formula & symmetry & case & lab value & method & result \\
\hline
Sb2SeTe2 & P1 & - & Sb2SeTe2 (R-3m): band gap = 0.34 eV (296 K, optical transmission) & PBEsol0 & theoretical largest spacing between adjacent energy levels near the Fermi level 0.971 eV; theoretical highest occupied to lowest unoccupied eigenvalue gap 0.971 eV \\
ScGaN2 & R-3m & under +1% of biaxial strain in the (0001) plane ({111} on the underlying cubic axes) & - & WC & theoretical largest spacing between adjacent energy levels near the Fermi level 1.401 eV; theoretical highest occupied to lowest unoccupied eigenvalue gap 1.401 eV \\
otavite (CdCO3) & R-3c & C-site B, 25% B-doped & - & HSE06 & theoretical largest spacing between adjacent energy levels near the Fermi level 3.245 eV; theoretical highest occupied to lowest unoccupied eigenvalue gap 0.000 eV; maximum local spin moment 0.261 Bohr magnetons \\
Mo2S3Se & P3m1 & - & Mo2S3Se (alloy, P63/mmc): optical gap = 1.79 eV (1 layer, photoluminescence) & PBE & theoretical largest spacing between adjacent energy levels near the Fermi level 0.689 eV; theoretical highest occupied to lowest unoccupied eigenvalue gap 0.689 eV \\
SiO2 & P1 & Si-site Al (site 1 of 4), 1 in every 8 substituted & undoped SiO2 (quartz, P3121): band gap = 9.0 eV (approximate) & PBEsol & theoretical largest spacing between adjacent energy levels near the Fermi level 5.495 eV; theoretical highest occupied to lowest unoccupied eigenvalue gap 0.149 eV \\
Ge3Si3N8 & Imm2 & neutral Si vacancy (4-fold site), supercell of 28 atoms & - & r2SCAN & theoretical largest spacing between adjacent energy levels near the Fermi level 1.969 eV; theoretical highest occupied to lowest unoccupied eigenvalue gap 0.000 eV \\
beta-SiC & - & Si-site Al, 1 in every 16 substituted & undoped SiC (3C, F-43m): band gap = 2.36 eV (300 K) & PW91 & theoretical largest spacing between adjacent energy levels near the Fermi level 1.385 eV; theoretical highest occupied to lowest unoccupied eigenvalue gap 0.000 eV \\
CdZnSe2 & R3m & - & CdZnSe2 (alloy, F-43m): band gap = 2.1 eV (experimental value quoted from Adachi's 2009 compilation) & HSE06@PBE & theoretical largest spacing between adjacent energy levels near the Fermi level 1.518 eV; theoretical highest occupied to lowest unoccupied eigenvalue gap 1.518 eV \\
Zr3GeO8 & I-42m & Zr-site In (8-fold site), 1 in every 6 substituted & - & HSE06 & theoretical largest spacing between adjacent energy levels near the Fermi level 5.330 eV; theoretical highest occupied to lowest unoccupied eigenvalue gap 0.000 eV \\
SiGe & Amm2 & Ga substituting for Si (next to 4 Ge), under -1.2% of biaxial strain in the (100) plane ({110} on the underlying cubic axes), 1 in 16 & Si0.5Ge0.5 (alloy, amorphous): optical gap = 1.43 eV (film, hydrogenated a-Si,Ge:H, about 50 at.% Ge, magnetron sputtered, Tauc plot) & rSCAN & theoretical largest spacing between adjacent energy levels near the Fermi level 0.457 eV; theoretical highest occupied to lowest unoccupied eigenvalue gap 0.000 eV \\
CoF2 & P42/mnm & neutral native F interstitial, supercell of 24 atoms & - & HSEsol & theoretical largest spacing between adjacent energy levels near the Fermi level 3.960 eV; theoretical highest occupied to lowest unoccupied eigenvalue gap 0.000 eV; net spin magnetization integrated over the cell 25 Bohr magnetons; maximum local spin moment 2.871 Bohr magnetons \\
SnGeSi2O8 & Cmmm & - & - & HSE06 & theoretical largest spacing between adjacent energy levels near the Fermi level 4.082 eV; theoretical highest occupied to lowest unoccupied eigenvalue gap 4.082 eV \\